Computed values

Q: What does DD-RSH-CAM give for the point defect Li_Ge (site 2 of 2) in Ge2ZrTiO6 (#160) (1 in every 6 substituted)?
A: The calculated widest gap in the density of states around E_F is 1.809 eV, the calculated HOMO-LUMO energy gap ΔE_HL is 1.639 eV, the net μ_spin per cell is 1 Bohr magnetons and the highest spin moment of any atom is 0.390 Bohr magnetons.

Task: estimate the CAM-B3LYP result for the neutral point defect v_Pt in ordered PtS0.5Se0.5 (#115) (32 atoms per supercell) (remark: doubtful).
Answer: calculated widest gap in the density of states around E_F 2.347 eV

Q: What does SCAN0 give for Ga7AlSe6S2 (#156)?
A: The calculated widest gap in the density of states around E_F is 2.644 eV and the calculated HOMO-LUMO energy gap ΔE_HL is 2.644 eV.

Task: estimate the r²SCAN+D3(BJ)-ATM result for YAgSeTe (#35).
Answer: calculated widest gap in the density of states around E_F 0.971 eV and calculated HOMO-LUMO energy gap ΔE_HL 0.971 eV

Task: estimate the HSE06+D3(BJ) result for the point defect Sb_S (site 5 of 8) in Sn3Pt2S8Se2 (#156) (1 in every 24 substituted).
Answer: calculated widest gap in the density of states around E_F 0.287 eV and calculated HOMO-LUMO energy gap ΔE_HL 0.000 eV

Task: estimate the HSE06 result for the point defect Sn_In in InGa2AlAs4 (#111) (1 in every 4 substituted).
Answer: calculated widest gap in the density of states around E_F 1.122 eV and calculated HOMO-LUMO energy gap ΔE_HL 0.000 eV

Task: estimate the M05 result for the point defect Sb_Se in BaYAgS2Se (#63) (1 in every 6 substituted).
Answer: calculated widest gap in the density of states around E_F 1.353 eV, net μ_spin per cell 1 Bohr magnetons and highest spin moment of any atom 0.339 Bohr magnetons

Task: estimate the r²SCANh result for the point defect Cd_Tl in Li2TlI3 (#115) (1 in every 4 substituted).
Answer: calculated widest gap in the density of states around E_F 1.428 eV, calculated HOMO-LUMO energy gap ΔE_HL 0.974 eV, net μ_spin per cell 1 Bohr magnetons and highest spin moment of any atom 0.355 Bohr magnetons

Task: estimate the HSEsol result for the neutral point defect v_As (site 2 of 2) in Hg2AsCl2 (#12) (40 atoms per supercell) (remark: doubtful).
Answer: calculated widest gap in the density of states around E_F 1.319 eV and net μ_spin per cell 1 Bohr magnetons

Q: What does HSE06 give for the point defect Al_Zn (site 2 of 4) in BeZn4Se3Te2 (#44) (1 in every 12 substituted)?
A: The calculated widest gap in the density of states around E_F is 1.908 eV and the calculated HOMO-LUMO energy gap ΔE_HL is 0.000 eV.

Q: What does r²SCAN+D4 give for the point defect As_Se in RbLiZnSe2 (#119) (1 in every 18 substituted) (remark: doubtful)?
A: The calculated widest gap in the density of states around E_F is 1.335 eV.

Task: estimate the HSE06 result for Sr2PbO4-type Cd2SnO4.
Answer: calculated widest gap in the density of states around E_F 2.053 eV and calculated HOMO-LUMO energy gap ΔE_HL 2.053 eV

Task: estimate the HSE06 result for ordered In0.75Ga0.25As (#160).
Answer: calculated widest gap in the density of states around E_F 0.329 eV and calculated HOMO-LUMO energy gap ΔE_HL 0.329 eV
Experiment gives In0.75Ga0.25As (alloy, F-43m) a band gap of 0.57 eV (13 K, photoluminescence).

Task: estimate the B3LYP result for Au substituting for Ta in Ca2Ta2O7 (Fd-3m) (1 in 8) (remark: doubtful).
Answer: calculated widest gap in the density of states around E_F 1.619 eV

Task: estimate the HSE06 result for CsAlTe2 (#5).
Answer: calculated widest gap in the density of states around E_F 2.965 eV and calculated HOMO-LUMO energy gap ΔE_HL 2.965 eV

Q: What does PBEsol give for As substituting for Se (next to 1 Cd and 3 Mg) in MgCdZnSe3 (P3m1) (1 in 12) (remark: doubtful: the moment doesn't fit the electron count, so bands are partly filled on this k-mesh)?
A: The calculated widest gap in the density of states around E_F is 0.764 eV and the calculated HOMO-LUMO energy gap ΔE_HL is 0.000 eV.